First-principles data

## cubic PtIn4 intermetallic in Im-3m, cubic
MS-B86bl results
volume: 25.1 Å3/atom

## monoclinic InGa3Al4N2As6 in Cm, monoclinic
DFT (r2SCAN) results
volume: 21.3 Å3/atom

## chalcopyrite MgSiAs2
PBEsol+D3(BJ) results
volume: 22.7 Å3/atom

## monoclinic Ag2Al intermetallic in C2/c, monoclinic
DFT (PBEsol) results
volume: 16.1 Å3/atom

## monoclinic lithium chromium bromide Li2CrBr4 in C2/m, monoclinic
DFT (r2SCAN) results
volume: 23.5 Å3/atom

## rhombohedral Ga6AlAsSb6 in R3m, rhombohedral, under 1 GPa pressure
DFT (PBEsol) results
volume: 27.3 Å3/atom

## tetragonal NiCuAl2 intermetallic in P4/mmm, tetragonal, (001) in-plane biaxial strain of +1%
optB88-vdW results
volume: 12.7 Å3/atom

## tetragonal GaBSb2 in P-4m2, tetragonal
MACE-MPA-0 (machine-learned potential) results
volume: 23.6 Å3/atom

## monoclinic nickel iridium germanide NiIrGe2 in P21/m, monoclinic
PET-OMat-S (machine-learned potential) results
volume: 14.6 Å3/atom

## cubic titanium oxide TiO in Fm-3m, cubic
DFT (r2SCAN) results
volume: 9.7 Å3/atom
observed: volume = 9.89 Å³/atom (diffraction)

## monoclinic HfSbTe4 in C2, monoclinic
r2SCAN+D3(BJ) results
volume: 32.1 Å3/atom

## hexagonal platinum silicide Pt2Si3 in P63/mmc, hexagonal
DFT (r2SCAN) results
volume: 15.9 Å3/atom

## orthorhombic Sr2CuAuIn4 intermetallic in Amm2, orthorhombic
DFT (PBEsol) results
volume: 24.3 Å3/atom

## monoclinic Bi2TeSeS in C2/m, monoclinic
rev-vdW-DF2 results
volume: 29.9 Å3/atom

## Pd5AuSn3 in P63/mcm, at 7.5 GPa
DFT (r2SCAN) results
volume: 16.4 Å3/atom

## rhombohedral lanthanum ruthenium aluminum oxide La2RuAlO6 in R-3, rhombohedral
DFT (r2SCAN) results
volume: 11.7 Å3/atom